{"compound": "GeS", "system": "2D slab, biaxial strain ε_∥ = -1.2%", "method": "PBEsol", "electron affinity (EA) [eV]": 3.30}
{"compound": "tetragonal ordered CdSe0.5Te0.5", "space_group": "P4/mmm", "method": "r2SCAN", "cell volume per atom [Å3/atom]": 25.7}
{"compound": "orthorhombic TiMgGeO5", "space_group": "Amm2", "system": "+2.4% isotropic strain within the (010) plane", "method": "r2SCAN+rVV10", "electron effective mass m* [m_0]": 1.05}
{"compound": "trigonal Zn2Cd4S3Se3", "space_group": "P3m1", "system": "+1.5% isotropic strain within the (0001) plane", "method": "PBE", "theoretical minimum vertical band gap [eV]": 0.642}
{"compound": "trigonal AlGaBN3", "space_group": "P3m1", "method": "PBEsol", "cell volume per atom [Å3/atom]": 9.3}
{"compound": "monoclinic Ga5InSb2As4", "space_group": "Pm", "method": "PET-OMAD-S (machine-learned potential)", "E_form [eV per atom]": -0.20}
{"compound": "8H-ZnS", "lab value": "volume 19.71 Å³/atom (8-layer polytype, diffraction)", "method": "PET-MAD-S 1.6+D3(BJ) (machine-learned potential)", "cell volume per atom [Å3/atom]": 19.3}
{"compound": "YIn4N5", "space_group": "I4/m", "system": "+0.75% biaxial strain in the (001) plane", "method": "r2SCAN", "electron effective mass m* [m_0]": 0.12}
{"compound": "YSc3AlN5", "space_group": "Cm", "method": "r2SCAN", "cell volume per atom [Å3/atom]": 11.6}
{"compound": "orthorhombic ordered TlGaPSb0.5As0.5", "space_group": "Pmm2", "method": "SevenNet-0 (machine-learned potential)", "remark": "doubtful: it relaxed to a cell whose proportions differ from the given one's by over 8%", "E_form [eV per atom]": -0.05}
{"compound": "cubic GaV6Si", "space_group": "Pm-3", "system": "-4.5% isotropic strain within the (001) plane", "method": "PET-MAD-S 1.6 (machine-learned potential)", "cell volume per atom [Å3/atom]": 12.5}
{"compound": "tetragonal CuSiP2", "space_group": "I-42d", "system": "+2.4% biaxial (001) strain at constant perpendicular cell length", "method": "LDA", "density of states within about 0.2 eV of the Fermi energy [states/eV per atom]": 0.573}
{"compound": "monoclinic ordered LiTa0.5Nb0.5O3", "space_group": "C2", "system": "[010] axis strained uniaxially by -2%", "method": "PBE", "remark": "doubtful", "orientationally averaged effective hole mass (harmonic average) [m_0]": 1.530}
{"compound": "orthorhombic In4Mo", "space_group": "Immm", "method": "RPBE", "magnetic moment [μB/atom]": 0.27}
{"compound": "cubic ordered Mg0.75Zn0.25O", "space_group": "Pm-3m", "system": "[111] axis strained uniaxially by -4.5%", "method": "LDA", "remark": "doubtful", "orientationally averaged effective hole mass (harmonic average) [m_0]": 0.799}
{"compound": "layered hexagonal AlN", "space_group": "P6_3/mmc", "system": "at 10 gigapascals", "lab value": "AlN (wurtzite, P63mc) at ambient pressure: bulk modulus 210 GPa (300 K, adiabatic, derived from single-crystal stiffnesses)", "method": "PBEsol+D3(BJ)", "incompressibility [GPa]": 263}
{"compound": "tetragonal CSi5N8", "space_group": "I-4", "method": "PET-OMat-S+D3(BJ) (machine-learned potential)", "elastic stiffness constant C44 [GPa]": 226.8, "Poisson's ratio from the Hill-averaged bulk and shear moduli": 0.234, "H_V (empirical estimate) [GPa]": 26.71, "longitudinal acoustic velocity (polycrystalline average) [km s⁻¹]": 12.03, "transverse wave speed c_T in a polycrystalline solid [km s⁻¹]": 7.086, "θ_D^el [K]": 1128}
{"compound": "monoclinic GaCuCl4", "space_group": "P2/m", "method": "optB88-vdW", "remark": "doubtful: it includes the strain energy of another functional's geometry", "E_form [eV per atom]": -1.00}
{"compound": "WS2", "space_group": "P42/mnm", "lab value": "WS2 (C7, P63/mmc): formation enthalpy -0.8962 eV/atom (298.15 K)", "method": "MACE-MPA-0 (machine-learned potential)", "E_form [eV per atom]": -0.37}
{"compound": "wurtzite InP", "system": "[1-100] axis strained uniaxially by +1.6%", "lab value": "InP (P63mc): band gap 1.42 eV (nanostructure, 300 K, photoluminescence)", "method": "PBE", "theoretical minimum vertical band gap [eV]": 0.446}
{"compound": "CdZnSSe", "space_group": "P3m1", "system": "-1% biaxial strain in the (0001) plane", "method": "PBE", "cell volume per atom [Å3/atom]": 24.5}
{"compound": "monoclinic H2PbCr2As2O10", "space_group": "C2/m", "method": "PBE", "cell volume per atom [Å3/atom]": 11.8}
{"compound": "tetragonal HgMnRbCsF6", "space_group": "P4/nmm", "method": "PBEsol", "calculated density [g/cm³]": 5.042, "avg. NN distance r_NN [Å]": 2.196, "a [Å]": 6.439, "unit-cell parameter c [Å]": 9.339}
{"compound": "tetragonal ordered Sc0.5Al0.5N", "space_group": "P4/mmm", "system": "+0.8% isotropic strain within the (110) plane", "method": "r2SCAN", "orientationally averaged effective hole mass (harmonic average) [m_0]": 0.326, "strain energy [meV per atom]": 1.678, "mean in-plane stress σ_∥ (positive = tensile) [GPa]": 3.573}
{"compound": "InSb3S6", "space_group": "R3m", "method": "PBE+D3", "electron effective mass m* [m_0]": 0.23}
{"compound": "SnO", "system": "2D slab, biaxial strain ε_∥ = +0.8%", "method": "HSE06@PBE", "electron affinity (EA) [eV]": 2.75}
{"compound": "trigonal Zn2MgO3", "space_group": "P3m1", "system": "+1.5% isotropic strain within the (0001) plane", "method": "rigid-ion Morse (force field)", "strain energy [meV per atom]": 3.924, "mean in-plane stress σ_∥ (positive = tensile) [GPa]": 3.498}
{"compound": "orthorhombic Co4Nb2TaTi", "space_group": "Amm2", "method": "PET-OMat-S (machine-learned potential)", "cell volume per atom [Å3/atom]": 14.0}
{"compound": "orthorhombic ordered Ge0.25Si0.75O2", "space_group": "Cmmm", "method": "PBE", "longest center-to-vertex distance in the Si coordination polyhedron [Å]": 1.873}
{"compound": "Hf3ZrS4Se4", "space_group": "P3m1", "system": "+2.4% biaxial strain in the (0001) plane", "method": "PBE+D3(BJ)", "perpendicular strain ε_⊥ along the (0001) normal [%]": -1.034}
{"compound": "tetragonal NiO2", "space_group": "I4/m", "method": "vdW-DF2", "E_form [eV per atom]": -0.88}
{"compound": "2H-SiC", "space_group": "P63mc", "system": "+2.4% biaxial strain in the (10-10) plane, other dimensions held", "lab value": "unstrained SiC (6H, P63mc): electron mass 0.69 m_e", "method": "PBE", "electron effective mass m* [m_0]": 0.37}